Task: estimate the r2SCAN result for Au₃Cu₂La₂ (#12).
Answer: unit cell dimension a 10.20 Å, cell parameter along the b axis 4.179 Å, lattice parameter c 7.341 Å, density ρ 11.31 g/cc, average nearest-neighbor distance ⟨d_NN⟩ 2.792 Å and angle β between the conventional lattice vectors a and c 110.8 °

Q: What does PBEsol give for Ni₃Pt₂Co₂ (#12) (+1.6% uniaxial strain along [010])?
A: The unit cell dimension a is 8.054 Å, the cell parameter along the b axis is 3.651 Å, the lattice parameter c is 5.741 Å, the density ρ is 13.61 g/cc, the average nearest-neighbor distance ⟨d_NN⟩ is 2.529 Å and the d_min(Ni–first shell) is 2.526 Å.

Q: What does r2SCAN give for CuRhLu₂Ge₄ (#38) (-1% uniaxial strain along [010])?
A: The unit cell dimension a is 4.279 Å, the cell parameter along the b axis is 3.918 Å, the lattice parameter c is 17.23 Å, the density ρ is 9.278 g/cc, the average nearest-neighbor distance ⟨d_NN⟩ is 2.534 Å and the d_min(Lu–first shell) is 3.004 Å.

Q: What does r2SCAN give for Ag₃NiBa₂Si₂ (#156) (at 2 GPa)?
A: The unit cell dimension a is 4.361 Å, the lattice parameter c is 11.21 Å, the density ρ is 6.413 g/cc, the average nearest-neighbor distance ⟨d_NN⟩ is 2.706 Å, the d_min(Ag–first shell) is 2.577 Å and the maximum distance from Ag to its first-shell neighbors is 2.765 Å.

Task: estimate the PBEsol result for Nb2RuAl3 (P63/mmc).
Answer: unit cell dimension a 5.162 Å, lattice parameter c 7.929 Å, density ρ 6.676 g/cc and average nearest-neighbor distance ⟨d_NN⟩ 2.605 Å

Q: What does r2SCAN+D3(BJ) give for C₂₄H₂₂N₂O₄ (#2) (at 1.5 GPa)?
A: The unit cell dimension a is 4.825 Å, the cell parameter along the b axis is 5.878 Å, the lattice parameter c is 15.79 Å, the density ρ is 1.595 g/cc, the average nearest-neighbor distance ⟨d_NN⟩ is 1.153 Å and the d_min(H–first shell) is 1.077 Å.

Task: estimate the HSE06+D3 result for Ge₂S₃H₂ (#148).
Answer: unit cell dimension a 9.846 Å, lattice parameter c 21.77 Å, density ρ 2.655 g/cc, average nearest-neighbor distance ⟨d_NN⟩ 1.819 Å, d_min(H–first shell) 1.519 Å and maximum distance from H to its first-shell neighbors 1.526 Å

Task: estimate the r2SCAN result for FeYO₃ (#167).
Answer: unit cell dimension a 5.504 Å, lattice parameter c 13.00 Å, density ρ 5.631 g/cc, average nearest-neighbor distance ⟨d_NN⟩ 2.040 Å and minimum nearest-neighbour distance for Fe 2.000 Å
Experiment gives FeYO3 (perovskite, Pnma) a density of 5.667 g/cm³ (from unit-cell volume).

Q: What does r2SCAN give for WCr₃B₄ (#7) (+2.4% biaxial strain in the (001) plane)?
A: The unit cell dimension a is 4.301 Å, the cell parameter along the b axis is 4.301 Å, the lattice parameter c is 8.185 Å, the density ρ is 8.710 g/cc, the average nearest-neighbor distance ⟨d_NN⟩ is 2.019 Å and the d_min(W–first shell) is 2.250 Å.

Q: What does r2SCAN give for NbAu2 (P6/mmm) (+1% biaxial strain in the (0001) plane)?
A: The unit cell dimension a is 4.708 Å, the lattice parameter c is 2.735 Å, the density ρ is 15.40 g/cc, the average nearest-neighbor distance ⟨d_NN⟩ is 2.724 Å, the d_min(Nb–first shell) is 2.735 Å and the maximum distance from Nb to its first-shell neighbors is 3.043 Å.
As measured, unstrained NbAu2 (P6/mmm) has a = 4.61, c = 2.72 Å (diffraction).

Q: What does HSE06 give for Ta₂BaS₆ (#12) (+2% biaxial strain in the (100) plane)?
A: The unit cell dimension a is 11.74 Å, the cell parameter along the b axis is 4.809 Å, the lattice parameter c is 9.592 Å, the density ρ is 4.614 g/cc, the average nearest-neighbor distance ⟨d_NN⟩ is 2.416 Å and the d_min(Ta–first shell) is 2.261 Å.

Q: What does r2SCAN+rVV10 give for SiSb (#160)?
A: The unit cell dimension a is 3.983 Å, the lattice parameter c is 24.77 Å, the density ρ is 4.387 g/cc and the average nearest-neighbor distance ⟨d_NN⟩ is 2.470 Å.